formula  symmetry  system  theory  remark  calculated energy gap [eV]  measured
Pd5Ag2Cu2Sn3  Imm2, #44  -1.2% uniaxial strain parallel to [001]  HISS  -  0.00  -
TaNb2MoC4  P-1, #2  C2/m ordering  HSE06  -  0.00  -
PbSiP2  P3m1, #156  biaxially strained by -4.5% in the (0001) plane  optB88-vdW  -  0.00  -
Ti2ZrSiGe5  C2  -  optB88-vdW  -  0.00  -
KNaBeGeCl6  R3, #146  -  LDA  -  4.10  -
AlB2P3  P63mc, #186  -  HSE06  -  0.85  -
Au2InSn  P4/mmm, #123  in the unit cell of Au2AgSn  TM  -  0.00  -
CrAl  Fd-3m, #227  -  mBEEF  -  0.38  -
Rh2ZnPtBi8  I4/mmm, #139  -  PBEsol  -  0.00  -
Sr4Hf3O10  I4/mmm  -0.5% biaxial strain in the (110) plane  HSE06  -  5.23  -
ordered WSe0.25Te1.75  Pm, #6  -  GW (G0W0@PBE)  -  1.17  -
AgC2N3  Pnma, #62  -  HSE06  -  4.80  -
orthorhombic OsB2  -  -  PBEsol+SOC  -  0.00  band gap = 0 eV (orthorhombic, metallic, no gap)
HfIr6Sn  Cmmm  P4/mmm order  PBEsol  -  0.00  -
SrCd4Ge3  P4/mmm, #123  -  r²SCAN  -  0.00  -
PbTiGeO5  C2/c  at 16 GPa  r2SCAN0  -  3.73  -
BaPd2S4  P21/m  +0.8% biaxial strain in the (001) plane  GLLB-SC  -  1.68  -
Zn2InSb2  I4/mmm, #139  (110)-plane biaxial strain: +2.4%, cell clamped out of plane  PBEsol  -  0.00  -
β-MoB2  R-3m  -  HSE06  -  0.00  MoB2 (hexagonal, P6/mmm): band gap = 0 eV (metallic, no gap)
CO2-III  Cmce  at 6 GPa  RS-DDH  -  10.94  -
Sn3STe2  C2/m, #12  in the unit cell of Ge3STe2  HISS  -  0.00  -
Ag2MnI6  Fm-3m, #225  -  HSE06  -  0.00  -
Sr2ZrTiO6  P21/c  -  PBEsol  -  2.72  -
Co2PtSiGe  Amm2, #38  -  v2-sregTM  -  0.00  -
SrRhO6I  P312, #149  -  HSE06  doubtful: two programs disagree under PBEsol  3.66  -
SnPtO4  P2/m, #10  -  HSE06  -  1.76  -
C3H9ClSi  P21/m, #11  under 1.5 GPa  DD-RSH-CAM  -  9.82  -
CF4 phase II  -  under 1 GPa  HSE06+D3  -  12.08  -
Ta2Ir  I4/mmm  -  PBEsol  -  0.00  -
Ta2Ru4CoNi  P4/mmm, #123  -3% uniaxial strain parallel to [001]  r2SCAN+rVV10  -  0.00  -
Sr2CdZnO2S2  P3m1, #156  in the unit cell of Ba2CdZnO2S2  HSEsol  -  2.76  -
Sc4PtZnAlGa  R3m, #160  -  WC  -  0.00  -